1. MoAs2 (molybdenum diarsenide) (space group No. 12), 20 GPa: DFT-PBEsol volume 15.0 Å³/atom; vs experiment: MoAs2 (C2) at ambient pressure: volume = 16.77 Å³/atom (diffraction)
2. Sr4Te3 (space group No. 166): r²SCAN+rVV10+SOC volume 40.7 Å³/atom
3. PbGe (space group No. 12), 2 GPa: HSE12 volume 30.0 Å³/atom
4. MgPt3O6 (space group No. 65): DFT-PBEsol volume 11.1 Å³/atom
5. Ag2ZnGa (space group I-4m2): optB88-vdW volume 17.3 Å³/atom
6. MgZr2In (space group No. 69): vdW-DF2 volume 23.1 Å³/atom
7. ordered Ba0.5Sr0.5Cl2 (space group No. 123), SL with (m, n) = (1, 1): PET-MAD-S 1.6 (machine-learned potential) volume 30.6 Å³/atom
8. BaPt2Zn3 (space group No. 191): PET-MAD-S 1.6 (machine-learned potential) volume 19.6 Å³/atom
9. Cs2SiP2 (space group No. 72): MACE-MPA-0 (machine-learned potential) volume 32.9 Å³/atom; vs experiment: volume = 32.66 Å³/atom (diffraction)
10. ordered GaTe0.25Se0.75 (space group No. 6): rVV10 volume 27.3 Å³/atom
11. Sr2AsI (space group No. 166), -1.5% uniaxial deformation along [1-100]: DFT-PBEsol volume 34.4 Å³/atom
12. ordered Mg0.5Cd0.5Te (space group No. 6): DFT-PBEsol volume 33.9 Å³/atom
13. LaCo2B2 (space group I4/mmm), -2% biaxial strain in the (001) plane: DFT-PBEsol volume 12.5 Å³/atom
14. ordered BeSe0.5Te0.5 (space group No. 122), +2.25% (100) biaxial strain: vdW-DF-cx volume 20.3 Å³/atom
15. ordered Cs0.75Rb0.25AsH (space group No. 1): DFT-HSE06 volume 29.8 Å³/atom
16. SrCu4As2 (space group No. 166): r²SCAN+SOC volume 16.8 Å³/atom; vs experiment: volume = 17.08 Å³/atom (diffraction)
17. MgSn5Te6 (space group No. 12): DFT-PBEsol volume 30.3 Å³/atom
18. TiPt5 (space group No. 65): DFT-PBEsol volume 14.9 Å³/atom
19. CaPtGa2Sn (space group Fmm2): mBEEF volume 21.1 Å³/atom
20. ordered CdS0.4Se0.6 (space group No. 160), -0.5% (0001) biaxial strain: DFT-HSE06 volume 27.4 Å³/atom
21. ordered Ga0.5Al0.5N (space group No. 166), +1.6% uniaxial deformation along [11-20]: DFT-PBEsol volume 8.9 Å³/atom
22. GaAl2BN4 (space group No. 121), 9 GPa: PET-MAD-S 1.6 (machine-learned potential) volume 9.0 Å³/atom
23. LaCoH6 (space group No. 166), -1.5% (0001) biaxial strain: PET-OMat-S (machine-learned potential) volume 8.2 Å³/atom
24. LaPdMnGe2 (space group No. 119): SevenNet-0 (machine-learned potential) volume 19.4 Å³/atom